At the GGA-PBE level, As1 Ba1 Ca1 Lu1 O6 (space group P4_2/mmc) shows a ΔH_f of -2.57 eV/atom.
At the GGA-PBEsol level, Al1 Co8 Ta3 (space group C2/m) (pressurized to 1.5 GPa) shows a computed E_g of 0.00 eV.
Experimentally, IrSn2 (Fm-3m) has a volume of 21.22 Å³/atom (diffraction). At the GGA-PBE level, IrSn2 (space group Fm-3m) shows a mean atomic volume of 22.1 Å3/atom.
As measured, Mg1 O4 Zn3 (alloy, P63mc) has a band gap of 3.83 eV (film, optical absorption). At the HSE level, Mg1 O4 Zn3 (space group R-3m) shows a computed E_g of 3.16 eV.
At the GFN1-xTB (tight binding) level, Ge7 Si1 (space group P3m1) ([11-20] axis strained uniaxially by -0.75%) shows a mean atomic volume of 23.9 Å3/atom.
In the lab, unstrained CuInSe2 (phase not stated) shows a band gap of 1.03 eV (single crystal, listed with 7.7 K photoluminescence data). According to HSE, CuInSe2 (space group P-4m2) (+1% uniaxial strain along [001]) has a computed E_g of 0.59 eV.
According to GGA-PBE, RuNiCu (space group Fmm2) (at 5 GPa) has a mean atomic volume of 12.3 Å3/atom.
Experimentally, unstrained SiC (F-43m) has a volume of 10.35 Å³/atom (diffraction). According to Tersoff (force field), 3C-silicon carbide ((111) biaxial strain, ε = +1%) has a mean atomic volume of 10.5 Å3/atom.
According to GGA-PBEsol, Au1 Hg1 Ni6 (space group P-6m2) ((11-20) biaxial strain, ε = +2.25%) has a strain perpendicular to the (11-20) plane of -2.033 %.
At the GGA-PBE level, Ge5 Si3 (space group P3m1) shows a computed E_g of 0.23 eV.
According to DFT-LDA, Ge2Ga2Te5 (space group P-3m1) (+3% biaxial strain in the (0001) plane) (remark: doubtful) has an electronic density of states near the Fermi level (within about 0.2 eV) of 0.369 states/eV per atom.
At the PET-OMAD-S (machine-learned potential) level, N6 W5 Zr1 (space group P-31m) ([1-100] axis strained uniaxially by +0.5%) shows an energy relative to the unstrained structure of 0.321 meV atom⁻¹ and an applied uniaxial stress (σ > 0 for tension) of 1.979 GPa.
According to GGA-PBEsol, Pd1 Rh1 (space group P4/mmm) ([110] axis strained uniaxially by -1.2%) has an electronic density of states near the Fermi level (within about 0.2 eV) of 1.789 states/eV per atom, a ⟨v_F⟩ of 3.542 10⁵ m/s, an energy relative to the unstrained structure of 1.522 meV atom⁻¹ and an applied uniaxial stress (σ > 0 for tension) of -2.441 GPa.
According to PET-OMAD-S (machine-learned potential), F10 Hf1 Sn3 (space group Pmmm) (pressurized to 9 GPa) has a mean atomic volume of 12.2 Å3/atom.
At the HSE06@PBE level, a sheet of GeS2 (+3% uniaxial strain in its plane, at right angles to a shortest lattice vector) shows a computed E_g of 2.26 eV.
According to GFN1-xTB (tight binding), ZrS2 (zirconium disulfide) (space group P2_1/c) ((001) biaxial strain, ε = +2.4%) has a computed smallest direct gap of 0.844 eV.